DFT results

When the Ti-Cd compound Ti$_5$Cd$_3$ (Cmmm) is calculated with PBEsol, the volume is 17.5 Å³ per atom.
When the Cu-Ag-Au compound Cu$_8$AgAu (P2/m) is calculated with HSE06, the volume is 13.4 Å³ per atom.
We ran DD-r2SCANH on AlGaTe$_2$ (aluminum gallium telluride) (Cm) (-1.5% biaxial strain in the (001) plane) and found that its calculated smallest direct gap is 2.503 eV.
We ran PBEsol+D3(BJ) on S (C222$_1$) and found that its calculated smallest direct gap is 1.835 eV.
We ran rigid-ion Morse (force field) on Ba$_3$SrMg$_2$Si$_4$O$_{14}$ (Cm) (+3% uniaxial strain along [010], other dimensions held) and found that its energy relative to the unstrained cell is 5.375 meV/atom and its uniaxial stress, positive in tension is 3.660 GPa.
When Hg$_5$SeTe$_4$ (I-4m2) (+1.8% shear strain between [001] and [110]) is calculated with r2SCAN, the mean distance to the nearest neighbour is 2.800 Å, the shortest distance from Se to its first shell of neighbours is 2.718 Å and the longest distance from Se to its first shell of neighbours is 2.730 Å.
When CoAl$_2$SeO$_8$ (Cmmm) (on the lattice of CoAl2TeO8) is calculated with HSE06, the mean distance to the nearest neighbour is 1.830 Å and the mean distance from the Se site to its 6 nearest neighbours is 1.814 Å.
We ran PBEsol on Au$_2$Sn$_2$Te$_3$ (gold tin telluride) (Cmce) and found that its formation energy is -0.15 eV per atom.
We ran r2SCAN on YCo2Si2 (I4/mmm) (at 20 GPa) and found that its lattice constant a is 3.731 Å, its lattice constant c is 9.365 Å, its density is 6.699 g/cm³, its mean distance to the nearest neighbour is 2.333 Å, its shortest distance from Y to its first shell of neighbours is 2.893 Å and its longest distance from Y to its first shell of neighbours is 2.994 Å. As measured, YCo2Si2 (I4/mmm) at ambient pressure has a = 3.888, c = 9.734 Å (powder, X-ray diffraction).
When CrCl$_2$ (chromium chloride) (Cmc2$_1$) is calculated with PBEsol+DMFT (remark: not the ground state), the largest lasting moment of a d shell in the paramagnet is 3.961 μB and the largest instantaneous moment of a d shell is 4.013 μB.
We ran optB86b-vdW on CdHg$_3$Ge$_2$Si$_2$P$_8$ (C2) and found that its calculated band gap is 0.00 eV.
When HfGaB4 (Immm) (on the lattice of AlGaB4) is calculated with r2SCAN, the reflectance at 589 nm is 52.00 %, the refractive index at 589 nm is 2.988, the extinction coefficient at 589 nm is 2.999, the refractive index at 193 nm is 1.949 and the extinction coefficient at 193 nm is 2.357.
When Zn3BeN2O (P4/mmm) is calculated with HISS, the shear modulus (Hill average) is 47.29 GPa, the Young's modulus (Hill average) is 129.6 GPa, the elastic constant C11 is 303.7 GPa, the elastic constant C12 is 71.96 GPa, the elastic constant C13 is 110.8 GPa and the elastic constant C33 is 307.0 GPa.
We ran HSE06 on NaLiCa2Cl6 (R3) and found that its formation energy is -2.28 eV per atom.
When Sr2GaSiP (P21/m) is calculated with SOGGA11, the volume is 30.1 Å³ per atom.
We ran HSE06 on ScCuO$_3$ (scandium copper oxide) (R-3c) and found that its density of states within about 0.2 eV of the Fermi level is 0.161 states/eV per atom.
When CuFe$_2$Se$_4$ (copper iron selenide) (C2/m) is calculated with HISS (remark: doubtful: it relaxed to a cell whose proportions differ from the given one's by over 8%), the magnetic moment is 0.71 μB per atom.
When Au$_2$HgSnS$_2$Te$_2$ (Fmm2) is calculated with SCAN+rVV10, the formation energy is -0.09 eV per atom.
We ran PBEsol on the Cr-Co-Cu compound CrCo$_5$Cu$_2$ (I4/mmm) (remark: doubtful) and found that its volume is 10.6 Å³ per atom.
We ran LDA on Sn$_2$H$_4$O$_2$SSe (Pc) and found that its calculated band gap is 1.87 eV.
We ran SOGGA on MnCoHfSi$_2$ (manganese cobalt hafnium silicide) (I-4m2) and found that its formation energy is -0.72 eV per atom.
When Ba$_2$LuInAu$_2$Te$_6$ (C2/m) is calculated with HISS+SOC, the calculated band gap is 0.37 eV.
When the W-Mo-Ru-Ag compound WMoRu$_5$Ag (Amm2) (+2.4% biaxial strain in the (001) plane, other dimensions held) is calculated with PBEsol, the energy relative to the unstrained cell is 33.22 meV/atom and the mean in-plane stress, positive in tension is 15.04 GPa.
When Mg$_2$Sc$_3$MnS$_8$ (magnesium scandium manganese sulfide) (R-3m) (at 3 GPa) is calculated with PBEsol, the magnetic moment is 0.29 μB per atom.